compound	space group	case	theory	remark	calculated energy gap [eV]	observed
trigonal Nb2MoO6	#143	-	r²SCAN-L	-	0.00	-
orthorhombic AgAlTe2	#43	-	HSE06 hybrid DFT	-	2.06	AgAlTe2 (I-42d): band gap 2.3 eV
trigonal CdZn7O8	#156	(11-20) biaxial strain, ε = -2%	HSE06 hybrid DFT	-	1.71	-
monoclinic TiPt2S2Se4	#8	in the ZrPt2S2Se4 lattice	HSE06+D3	-	1.15	-
Rh2CuNiAl2	Cmcm	-	HSE06 hybrid DFT	-	0.00	-
orthorhombic Ni4V2Ge5	#72	uniaxial [100] strain of +2%	r2SCAN meta-GGA	-	0.00	-
tetragonal Na2H4AlO4Cl	#129	-	GW (G0W0 from r²SCAN)	-	7.81	-
trigonal Ru2Pt7	#162	-	BLYP	-	0.00	-
monoclinic Ge3SeSTe	#15	-	MGGAC	doubtful: so small a gap may close between the k-points	0.08	-
Fr3KBr4	Cmmm	-3% uniaxial strain along [010]	DD-r²SCANH	-	6.60	-
BaSrHgGe	P-43m	-	MS-B86bl	-	0.00	-
cubic Cu3SbS4	#215	(110) biaxial strain, ε = -2%	SOGGA	-	0.00	unstrained Cu3SbS4 (famatinite, I-42m): band gap 0.74 eV (298 K)
C3H6Te	P21/c	-	HSE06+D3(BJ)	-	1.61	-
Ba2IrO4	I4/mmm	on the lattice of Sr2IrO4	DFT (PBEsol)	-	0.00	Ba2IrO4 (I4/mmm): band gap 0.11 eV (film, 295 K, optical absorption edge)
orthorhombic NdTe3	#63	-	BEEF-vdW	-	0.00	-
SrCaTi4O10	P1	-2% biaxial strain in the (100) plane	HSE06 hybrid DFT	-	4.59	-